r²SCAN run on cubic AsPdY (F-43m) finished: volume = 21 Å³/atom
r2SCAN+rVV10 run on SiO2 (Ibam), at 6 GPa (remark: doubtful: it relaxed to a cell whose proportions differ from the given one's by over 8%) finished: volume = 11 Å³/atom [lab value: SiO2 (P3121) at ambient pressure: volume = 12.56 Å³/atom (diffraction)]
r²SCAN run on trigonal ordered Al0.25Ga0.75P0.75Sb0.25 (P3m1) finished: volume = 22 Å³/atom
GGA-PBEsol run on InGa2AlN2P2 (Pm) finished: volume = 16 Å³/atom
MACE-MPA-0 (machine-learned potential) run on rhombohedral BaO3P (R3m) finished: volume = 26 Å³/atom
r²SCAN run on YGaN2 (R3m) finished: volume = 15 Å³/atom
optB88-vdW run on rhombohedral GaSSi (R-3m) finished: volume = 22 Å³/atom
LDA run on CaPdCuP2 (I-4m2) finished: volume = 15 Å³/atom
GGA-PBEsol run on triclinic BLiO3Zn (P-1) finished: volume = 10 Å³/atom
SevenNet-0 (machine-learned potential) run on CsCl-type RhIn (Pm-3m), -3% biaxial strain in the (001) plane finished: volume = 17 Å³/atom [lab value: unstrained RhIn (Pm-3m): volume = 16.32 Å³/atom (diffraction)]
HSE run on monoclinic ordered Sr2AsCl0.5Br0.5 (P2/m) finished: volume = 33 Å³/atom
HSE run on AlZrZn2 (P4/mmm) finished: volume = 17 Å³/atom
EAM (force field) run on tetragonal AgTi2 (I4/mmm), uniaxial [100] strain of +1% finished: volume = 18 Å³/atom
GGA-PBEsol run on hexagonal AuC2Nb4Si (P-6m2) finished: volume = 14 Å³/atom
B3LYP run on Cd3Mg3S2Se4 (P3m1) finished: volume = 27 Å³/atom
PBE0 run on rhombohedral BaCa2O6Se (R-3), under biaxial strain of -1% in the (0001) plane finished: volume = 14 Å³/atom
r²SCAN run on orthorhombic BrCl3PdTl2 (Amm2), uniaxial [001] strain of +0.8% finished: volume = 32 Å³/atom
optPBE-vdW run on rhombohedral FeLa2LiO6 (R-3) (remark: not the ground state) finished: volume = 12 Å³/atom
r²SCAN run on FeMo2Mn (F-43m) finished: volume = 14 Å³/atom
LAK run on rhombohedral MoN3TaW (R3) finished: volume = 11 Å³/atom
GGA-PBEsol run on tetragonal AgAlNi2O4 (I-42m) finished: volume = 11 Å³/atom
GGA-PBEsol run on monoclinic Hf6MoSi4V (C2/m) finished: volume = 17 Å³/atom
LDA run on tetragonal GaIn2P3 (I-4m2), under biaxial strain of -2.25% in the (001) plane finished: volume = 23 Å³/atom
r²SCAN run on hexagonal GaInO3 (P63/mmc) finished: volume = 12 Å³/atom [lab value: volume = 11.42 Å³/atom (diffraction)]